{"formula": "NbMoSe4", "sg": "P-3m1", "case": "neutral Se vacancy (site 1 of 4), 36-atom cell", "xc": "optB88-vdW", "remark": "doubtful", "DOS within ~0.4 eV of E_F [states/eV per atom]": 0.388}
{"formula": "intermetallic AgCu₂", "sg": "P-3m1, No. 164", "xc": "r²SCAN", "remark": "doubtful", "DOS within ~0.4 eV of E_F [states/eV per atom]": 0.285}
{"formula": "zinc-blende AlAs", "sg": "F-43m", "xc": "r²SCAN+D3(BJ)", "calculated band gap [eV]": 1.80, "expt.": "band gap = 2.13 eV (zincblende, 300 K)"}
{"formula": "TaAs (tantalum arsenide)", "sg": "I4₁md, No. 109", "case": "(100)-oriented surface, 5.1 Å film", "xc": "GGA-PBEsol", "mean nearest-neighbour (NN) spacing [Å]": 2.557, "geometric slab thickness excluding atomic radii [Å]": 3.776, "shortest interatomic contact [Å]": 2.442}
{"formula": "HfTiSSe3", "sg": "Pm", "case": "sheet, 1 layer", "xc": "GGA-PBE", "remark": "doubtful", "DOS within ~0.2 eV of E_F [states/eV per atom]": 0.140}
{"formula": "GeSiN₂O", "sg": "Cm, No. 8", "case": "neutral vacant O site (next to 2 Ge), 30-atom cell, from the pure elements", "xc": "r²SCAN", "remark": "doubtful: it includes the strain energy of another functional's geometry", "formation energy [eV]": 3.22}
{"formula": "α-silicon nitride", "xc": "GGA-PBEsol", "remark": "doubtful: it includes the strain energy of another functional's geometry", "formation enthalpy [eV/atom]": -1.17, "expt.": "formation enthalpy = -1.227 eV/atom (powder, 298.15 K, fluorine combustion calorimetry)"}
{"formula": "LaAlTe3", "sg": "I-4m2", "case": "(100) surface, 6.6 Å film", "xc": "GGA-PBEsol", "remark": "doubtful", "electron work function [eV]": 4.01}